Q: What does PBEsol give for GeO<sub>4</sub>U (I4<sub>1</sub>/amd)?
A: The lattice constant a is 7.035 Å, the c-axis lattice parameter is 6.523 Å, the mass density is 7.708 g/cc and the average nearest-neighbor distance is 1.849 Å.

Task: estimate the HLE17 result for CuSi<sub>2</sub>V<sub>2</sub> (P4/mbm).
Answer: electronic density of states near the Fermi level (within about 0.2 eV) 1.177 states/eV per atom

Measurements on S3Sc2 (Fddd) find an optical gap of 2.53 eV (at an unstated temperature, by diffuse reflectance, on a powder).
Q: What does TASK give for S<sub>3</sub>Sc<sub>2</sub> (R-3m)?
A: The calculated energy band gap is 2.62 eV.

Q: What does HSE06 give for As<sub>5</sub>CTa<sub>6</sub> (Amm2)?
A: The calculated energy band gap is 0.00 eV.

Task: estimate the HSE06 result for HgPbSTe (R3m).
Answer: calculated direct band gap 0.793 eV and hole effective mass (harmonic mean over directions) 0.465 mₑ

Q: What does LDA give for La4SnPbO10 (P2/m) (+3% uniaxial strain along [010])?
A: The effective mass of electrons is 0.34 mₑ.

In the lab, Cr2O3 (R-3c) shows a band gap of 3.3 eV (crystalline).
Q: What does WC give for Cr<sub>2</sub>O<sub>3</sub> (Immm) (↑↑↓)?
A: The calculated energy band gap is 0.49 eV.

Task: estimate the PBEsol result for Cd<sub>2</sub>S<sub>3</sub>Sn (Immm).
Answer: electronic density of states near the Fermi level (within about 0.4 eV) 0.129 states/eV per atom

Experiment gives CaH2 (Pnma) a volume of 12.25 Å³/atom (150 K, diffraction).
Q: What does LDA give for cotunnite-type CaH<sub>2</sub>?
A: The volume is 11.0 Å³ per atom.

Task: estimate the HSE06 result for Sc3Ga2N5 (I-4m2) (-3.6% biaxial strain in the (001) plane, other dimensions held).
Answer: calculated energy band gap 3.04 eV

Q: What does LDA give for Ag8Sn (I4/mmm)?
A: The calculated energy band gap is 0.00 eV.

Task: estimate the r2SCAN result for C<sub>4</sub>HfSi<sub>2</sub>Zr (P3m1) (+1.5% equibiaxial strain in (0001)).
Answer: median optical excitation energy 4.435 eV, strain energy per atom 5.876 meV atom⁻¹ and average in-plane stress (tensile positive) 4.698 GPa